## hexagonal WTaS4 (space group P-6m2, #187), vanadium incorporated on the Ta sublattice, 1 of 4 replaced
PBE+D3(BJ) results
near-Fermi-level density of states (DOS, window half-width ≈ 0.4 eV): 0.310 states/eV per atom
near-E_F spin polarization: -7.52 %
M_tot per cell: 1.644 μ_B
highest spin moment of any atom: 0.869 μ_B

## aluminum antimonide (AlSb), (110)-oriented surface, 8.8 Å thick
PBE results
surface energy γ: 0.5 J/m²

## rhombohedral InTl(11-20) (space group R-3m, #166), 7.0 Å thick
r²SCAN results
remark: doubtful: it includes the strain energy of another functional's geometry
surface energy γ: 0.3 J/m²

## rhombohedral yttrium monochloride (YCl) (space group R-3m, #166), sheet, 2L
PBE+D3(BJ) results
cleavage energy E_cl: 0.2 J/m²

## Sn3Se5S (space group R3)
revPBE+D3(BJ) results
calculated minimum direct band gap: 0.838 eV
experiment: Sn3Se5S (alloy, P-3m1): optical gap 1.41 eV (300 K, piezoreflectance)

## molybdenum ditelluride (MoTe2), Sb incorporated on the Te sublattice in a sheet, 12.5% Sb doping
SCAN results
remark: doubtful: the moment doesn't fit the electron count, so bands are partly filled on this k-mesh
M_tot per cell: 0.750 μ_B
highest spin moment of any atom: 0.148 μ_B

## cubic IrAg3 (space group Pm-3m, #221)
PBEsol results
remark: doubtful: it includes the strain energy of another functional's geometry
alloy formation energy referenced to the Fm-3m phases of iridium and silver: 427.6 meV atom⁻¹

## trigonal ordered Sn0.25Si0.5Ge0.25 (space group P3m1, #156)
PBE results
alloy formation enthalpy from the P3m1 parent compounds SnGe3 and SnSi3: 17.64 meV atom⁻¹

## ZrP2 (space group Pnma)
PBEsol results
volume per atom: 16 A^3/atom
experiment: volume 16.69 Å³/atom (diffraction)

## trigonal lithium gallium sulfide (LiGaS2) (space group P-3m1, #164)
HSE06@PBE results
calculated VBM–CBM gap: 2.3 eV
experiment: LiGaS2 (orthorhombic Pna21): band gap 4.15 eV (single crystal, optical absorption)

## MgC2 (space group I4/mmm), (001) surface, 5.6 Å film
PBEsol results
remark: doubtful: it includes the strain energy of another functional's geometry
surface energy γ: 1.2 J/m²

## NaBi (space group P4/mmm), neutral Bi interstitial, 32-atom cell
WC results
near-Fermi-level density of states (DOS, window half-width ≈ 0.4 eV): 0.383 states/eV per atom

## Ga5P4As (space group Cm), neutral As-on-P antisite (site 3 of 4), 30-atom cell, from the pure elements
PBE results
remark: doubtful: it includes the strain energy of another functional's geometry
defect formation energy: 0.4 eV

## tetragonal CdSrSi3 (space group I4mm, #107)
PBE results
length of lattice vector a: 4.639 Å
unit-cell parameter c: 10.04 Å
density ρ: 4.368 g/cm3
average nearest-neighbor distance: 2.708 Å
minimum atomic pair distance r_min: 2.513 Å

## cubic copper(I) oxide (Cu2O) (space group Pn-3m, #224), neutral vacant O site, supercell of 24 atoms, under oxygen-rich conditions
MACE-MPA-0 (machine-learned potential) results
defect formation energy: 2.3 eV

## monoclinic PtSnS4 (space group P2/m, #10)
rev-vdW-DF2 results
calculated minimum direct band gap: 1.039 eV

## MnCoPt3Ni3 (space group P-4m2), neutral Pt-on-Co antisite, 32-atom cell, from the pure elements
LDA results
defect formation energy: 0.2 eV

## BN (space group P-6m2), sheet, 3 layers
r2SCAN+rVV10 results
E_vac − E_CBM: 1.0 eV
experiment: BN (cubic, F-43m): electron affinity -0.3 eV

## orthorhombic ordered InTe0.5S0.5(110) (space group Pmn21, #31), 7.8 Å thick
PBE results
ionization potential (IP): 5.4 eV

## FeB-type titanium monosilicide(010) (space group Pnma, #62), 7.3 Å thick
LDA results
near-Fermi-level density of states (DOS, window half-width ≈ 0.2 eV): 0.698 states/eV per atom

## In2O2ClBr (space group Pmm2), sheet, 1 layer
HSE06@PBE results
remark: doubtful
E_vac − E_CBM: 4.8 eV

## tetragonal ordered Hf0.5Ti0.5N (space group P4/mmm, #123)
PBEsol results
length of lattice vector a: 3.094 Å
unit-cell parameter c: 4.366 Å

## CdZnSe2 (space group R3m), Cu substituting for Zn, 1 in 7
PBE results
calculated maximum bandgap in the neighbourhood of the Fermi energy: 0.556 eV
calculated energy of the lowest unoccupied state relative to the highest occupied state: 0.000 eV
experiment: undoped CdZnSe2 (alloy, F-43m): band gap 2.1 eV (experimental value quoted from Adachi's 2009 compilation)

## W2Se3Te (space group C2/m), sheet, 2 layers
PBE+D3(BJ) results
ionization potential (IP): 5.1 eV